Compound & Symmetry & Theory & Remark & Atomic volume [Å³/atom] & experiment \\
\hline
K₂CrO₄ (potassium chromate) & Pnma & HSEsol & - & 16 & volume = 16.84 Å³/atom (diffraction) \\
A15 triniobium aluminide & Pm-3n & revPBE & - & 18 & - \\
wolframite-type manganese molybdate & P2/c & r²SCAN0 & - & 11 & MnMoO4 (C2/m): volume = 14.23 Å³/atom (diffraction) \\
IrO₂ (iridium oxide) & P4₂/mnm & r²SCAN+rVV10 & - & 11 & volume = 10.68 Å³/atom (diffraction) \\
A15 Cr₃Ir & - & RPBE & - & 13 & volume = 12.85 Å³/atom (diffraction) \\
galaxite (manganese aluminate) & - & LAK & - & 10 & - \\
chalcopyrite cadmium silicon arsenide & I-42d & rVV10 & - & 25 & - \\
CsVO₃ (cesium metavanadate) & Pbcm & PBE & it relaxed far from the starting structure & 23 & volume = 19.11 Å³/atom (diffraction) \\
wurtzite aluminum nitride & - & AM05 & - & 10 & volume = 10.43 Å³/atom (diffraction) \\
Ag₂In₂GeSe₆ & Cc & revPBE & - & 29 & volume = 25.76 Å³/atom (diffraction) \\
C14 YOs₂ & P6₃/mmc & BEEF-vdW & - & 18 & - \\
Au-Hf-Al compound Au₂HfAl & Fm-3m & LAK & - & 18 & - \\